DFT results

Calculations on tetragonal AgLiB₂Se₄ [I4̄, tetragonal] with DD-r²SCANH yield a calculated band gap of 3.1 eV.
With hybrid DFT (HSE06), we obtain for MnHgCl2 [C2/m] (+0.8% biaxial strain in the (010) plane) (remark: doubtful: it relaxed to a cell whose proportions differ from the given one's by over 8%) a calculated band gap of 2.6 eV.
With hybrid DFT (HSE06), we obtain for WMoPt2Al4 [Pmmm] a calculated band gap of 0.0 eV.
Calculations on orthorhombic In₅P₃As₂ [Imm2, orthorhombic] with M06-HF yield a calculated band gap of 4.9 eV. Experiment gives In5P3As2 (alloy, F-43m) a band gap of 0.93 eV (film, 4 K, photoluminescence).